DFT results

Compound; Symmetry; Case; Functional; Result; observed
C11H15CuCl2N2O2; P1; pressurized to 4 GPa; r2SCAN+D3(BJ); "a 5.522 Å; length of lattice vector b 5.892 Å; lattice parameter c 9.199 Å; calculated density 2.088 g/cc; mean nearest-neighbor separation 1.199 Å; largest H–ligand distance in the first coordination shell 1.096 Å"; -
Zn3Hg2MgCaS7; Cm; pressurized to 1 GPa; DFT-HSE06; "a 29.15 Å; length of lattice vector b 4.005 Å; lattice parameter c 5.612 Å; calculated density 4.575 g/cc; mean nearest-neighbor separation 2.399 Å; d_min(S–first shell) 2.319 Å"; -
Li-Nb-Os-Sn compound LiNbOsSn; F-43m; -; DFT-PBEsol; "a 6.292 Å; calculated density 10.90 g/cc; mean nearest-neighbor separation 2.725 Å"; -
C3H6CrN2O6; P21/m; pressurized to 1 GPa; r2SCAN+rVV10; "a 7.297 Å; length of lattice vector b 6.265 Å; lattice parameter c 7.988 Å; calculated density 2.134 g/cc; mean nearest-neighbor separation 1.194 Å; ΔV/V -5.185 %"; -
hafnium titanium vanadium telluride HfTiVTe6; P3m1; -1.6% (0001) biaxial strain; r2SCAN+D3(BJ); "a 3.766 Å; lattice parameter c 19.86 Å; calculated density 7.100 g/cc; mean nearest-neighbor separation 2.775 Å; d_min(Te–first shell) 2.721 Å; largest Te–ligand distance in the first coordination shell 2.844 Å"; -
ordered Cd0.75Hg0.25S; Amm2; -1.5% (010) biaxial strain; DFT-HSE06; "a 4.133 Å; length of lattice vector b 10.30 Å; lattice parameter c 10.02 Å; calculated density 5.184 g/cc; mean nearest-neighbor separation 2.508 Å; d_min(Hg–first shell) 2.502 Å"; -
PdAuAg2Sn6; P2; +1.6% uniaxial strain along [100]; DFT-r2SCAN; "a 6.057 Å; length of lattice vector b 6.450 Å; lattice parameter c 6.675 Å; calculated density 8.694 g/cc; mean nearest-neighbor separation 2.775 Å; d_min(Sn–first shell) 2.725 Å"; -
Pt6CuSb; I4/mmm; -; DFT-r2SCAN; "a 5.602 Å; lattice parameter c 7.902 Å; calculated density 18.16 g/cc; mean nearest-neighbor separation 2.797 Å"; -
ordered Mg0.8Zn0.2S; R3m; -0.75% [11-20] uniaxial strain; DFT-HSE06; "a 3.966 Å; lattice parameter c 48.73 Å; calculated density 2.436 g/cc; mean nearest-neighbor separation 2.413 Å; d_min(S–first shell) 2.348 Å; largest S–ligand distance in the first coordination shell 2.451 Å"; -
Na2FeC5N6H4O3; Pnnm; -1% (001) biaxial strain; DFT-PBEsol; "a 5.968 Å; length of lattice vector b 12.05 Å; lattice parameter c 15.63 Å; calculated density 1.762 g/cc; mean nearest-neighbor separation 1.256 Å; d_min(Na–first shell) 2.454 Å"; "Na2FeC5N6H4O3 (Pnnm): a = 6.207, b = 11.915, c = 15.583 Å (293 K, diffraction, on the paper's own axes); unstrained Na2FeC5N6H4O3 (Pnnm): density = 1.72 g/cm³ (directly measured density)"
1T-tantalum ditelluride; P-3m1; -; r2SCAN+rVV10; "a 3.708 Å; lattice parameter c 6.941 Å; calculated density 8.763 g/cc; mean nearest-neighbor separation 2.795 Å"; "TaTe2 (C2/m): density = 9.4 g/cm³; TaTe2 (P-3m1): a = 3.7 Å (film, 1 layer, RHEED at room temperature)"
lanthanum ruthenium zinc carbide LaRu2Zn2C; P4/mmm; -; DFT-r2SCAN; "a 4.111 Å; lattice parameter c 5.610 Å; calculated density 8.473 g/cc; mean nearest-neighbor separation 2.336 Å"; -
cerium monosilicide (CeSi); Pnma; +0.8% [010] uniaxial strain; DFT-PBEsol; "a 8.069 Å; length of lattice vector b 3.865 Å; lattice parameter c 5.730 Å; calculated density 6.252 g/cc; mean nearest-neighbor separation 2.727 Å; d_min(Ce–first shell) 2.994 Å"; "CeSi (Pnma): a = 8.3, b = 3.955, c = 5.952 Å (diffraction, on the paper's own axes); unstrained CeSi (Pnma): density = 5.67 g/cm³ (X-ray density)"
C10H2F4O2S; P-1; pressurized to 4 GPa; r2SCAN+D3(BJ); "a 5.318 Å; calculated density 2.335 g/cc; mean nearest-neighbor separation 1.305 Å; d_min(S–first shell) 1.708 Å; largest S–ligand distance in the first coordination shell 1.710 Å; ΔV/V -15.24 %"; C10H2F4O2S (P-1): a = 5.802 Å (single crystal, 120 K, single-crystal X-ray diffraction, on the paper's own axes)
Ag-Cu-Co-Sn compound Ag2Cu3CoSn2; Pm; pressurized to 8 GPa; DFT-r2SCAN; "a 4.579 Å; length of lattice vector b 4.361 Å; lattice parameter c 5.797 Å; calculated density 10.08 g/cc; mean nearest-neighbor separation 2.607 Å; d_min(Ag–first shell) 2.607 Å"; -
ordered Sc2P0.5As0.5Bi; P2/m; -2% (010) biaxial strain; DFT-r2SCAN; "a 6.759 Å; length of lattice vector b 4.043 Å; lattice parameter c 6.982 Å; calculated density 6.472 g/cc; mean nearest-neighbor separation 2.736 Å; d_min(P–first shell) 2.652 Å"; -